First-principles data

formula & space group & case & functional & remark & result & measured \\
\hline
delta-TiH2 & Fm-3m & +2% uniaxial strain along [110] & DFT (LDA) & doubtful & Fermi velocity averaged over the Fermi surface 2.310 10⁵ m/s & - \\
Fe$_{4}$GaOs$_{2}$Sn & Amm2 & +2.4% biaxial strain in (010), no Poisson relaxation & rVV10 & - & total magnetic moment per atom 1.24 μ_B/atom & - \\
Mo$_{3}$O$_{12}$Re & Im-3m & - & PET-OMat-S (machine-learned potential) & without LO-TO splitting & highest-frequency Γ mode without LO–TO splitting 899 cm^-1 & - \\
H$_{6}$RaSn & R-3 & - & DFT-HSE06 & - & bulk modulus 25 GPa & - \\
F$_{3}$H$_{6}$O$_{3}$V & R3m & under an applied pressure of 6 GPa & r2SCANh & - & maximum spin magnetic moment on a single atom 1.865 μ_B & - \\
CdSe$_{4}$Zn$_{3}$ & Cm & - & DFT-HSE06 & - & mean distance between the cadmium site and the 4 closest atoms 2.616 angstrom & - \\
C$_{4}$LaNi$_{2}$ & I4$_{1}$/amd & at the lattice parameters of LaNi$_{2}$O$_{4}$ & DFT-HSE06 & - & computed E$_{g}$ 0.00 eV & - \\
double perovskite CrNbO$_{6}$Sr$_{2}$ & - & collinear AFM, moments changing sign from one (111) plane to the next & DFT-r2SCAN & - & maximum spin magnetic moment on a single atom 2.734 μ_B; energy relative to the FM-initialized state -31.08 meV per Cr atom & - \\
silver metasilicate (Ag$_{2}$SiO$_{3}$) & P2$_{1}$2$_{1}$2$_{1}$ & - & DFT-PBEsol & - & hole eff. mass (directional harmonic avg.) 1.656 m0 & - \\
Br$_{2}$Cl$_{2}$CrRb$_{2}$ & I4/mmm & magnetic ordering: ferromagnetic & DFT-PBEsol & - & cell parameter a 4.966 angstrom; c lattice constant 16.60 angstrom; D$_{calc}$ 3.680 g/cm3; mean distance to the closest neighbouring atom 2.763 angstrom & - \\
Al$_{6}$CuIr$_{3}$ & P3m1 & (0001)-plane biaxial strain: +1% & DFT-PBEsol & - & average volume per atom 15.6 Å^3/atom & - \\
A15 Mo$_{3}$Pt & - & - & DFT-r2SCAN & - & cell parameter a 4.990 angstrom; D$_{calc}$ 12.91 g/cm3; mean distance to the closest neighbouring atom 2.569 angstrom; min. Mo–1NN distance 2.495 angstrom; maximum distance from Mo to its first-shell neighbors 3.056 angstrom & a = 4.987 Å \\
hexagonal lithium peroxide & - & (10-10)-plane biaxial strain: -3% & DFT-r2SCAN & - & average volume per atom 7.5 Å^3/atom & unstrained LiO (P63/mmc): volume = 8.37 Å³/atom (diffraction) \\
KRuBi2O6 & R3 & -3.6% biaxial strain in the (0001) plane & DFT-r2SCAN & doubtful & reflectivity R(λ = 589 nm) 23.94 %; n(589 nm) 2.514; extinction coefficient k at 589 nm 0.934; n(193 nm) 1.962; extinction coefficient k at 193 nm 1.608 & - \\
NiAgPt5 & R3m & - & DFT-r2SCAN & - & total magnetic moment per atom 0.20 μ_B/atom & - \\
Ba$_{3}$OS$_{4}$Si & R3m & under an applied pressure of 1 GPa & PET-OMAD-S (machine-learned potential) & - & average volume per atom 26.5 Å^3/atom & - \\